Simulation summary

Within LDA, tetragonal Cu7Fe (space group I4/mmm) (constrained to the FePd7 lattice) is found to have a calculated energy gap of 0.00 eV.
monoclinic HgPbSn2Te4 (space group P2/m) was studied in HSE06, where its calculated energy gap equals 0.00 eV.
tetragonal Ag2Gd2In (space group P4/mbm) was studied in HSEsol, where its calculated energy gap equals 0.00 eV.
Within r²SCAN, Rh2O3(II)-type ferric oxide (space group Pbcn) is found to have a calculated energy gap of 0.26 eV. Experiment gives Fe2O3 (R-3c) a band gap of 2.3 eV (approximate).
orthorhombic As4GaIn4P (space group Imm2) was studied in HSE06, where its calculated energy gap equals 0.58 eV.
Within HSE06, monoclinic AsCu3S4 (space group Pc) is found to have a calculated energy gap of 0.00 eV. As measured, AsCu3S4 (Pmn21) has a band gap of 1.24 eV.
orthorhombic AlGaO3 (space group Cmc21) was studied in rev-vdW-DF2, where its calculated energy gap equals 3.00 eV. Experimentally, AlGaO3 (alloy, R-3c) has a band gap of 6.45 eV (film, XPS energy-loss onset).
monoclinic AlO4Os (space group P21/c) was studied in PBEsol, where its calculated energy gap equals 0.00 eV.
Within HSE06, orthorhombic Cu3InSe4Sr (space group Ama2) is found to have a calculated energy gap of 1.53 eV.
Within HSE06+D3, monoclinic Ga4Se3Te (space group Pm) is found to have a calculated energy gap of 1.62 eV.
Within HSE06, cubic tricopper antimonide (space group Pm-3m) is found to have a calculated energy gap of 0.00 eV.
Within BEEF-vdW, orthorhombic distrontium cuprate (space group Immm) ((100) biaxial strain, ε_∥ = +3%, ε_⊥ = 0) is found to have a calculated energy gap of 0.00 eV. Experiment gives unstrained Sr2CuO3 (single-chain cuprate, Immm) a band gap of 1.5 eV.
Within PBEsol+DMFT, orthorhombic BaCu3O4 (space group Cmmm) (under uniaxial strain of +1.5% in the [001] direction) is found to have a calculated energy gap of 0.00 eV.
Within DD-RSH-CAM, monoclinic InSSe (space group C2/m) is found to have a calculated energy gap of 1.50 eV.
Within rev-vdW-DF2, hexagonal MoNb2S8Ta (space group P-6m2) (under uniaxial strain of +4.5% in the [1-100] direction) is found to have a calculated energy gap of 0.00 eV.
Within HSE06, monoclinic Lu2S7Si2 (space group C2/m) is found to have a calculated energy gap of 2.57 eV.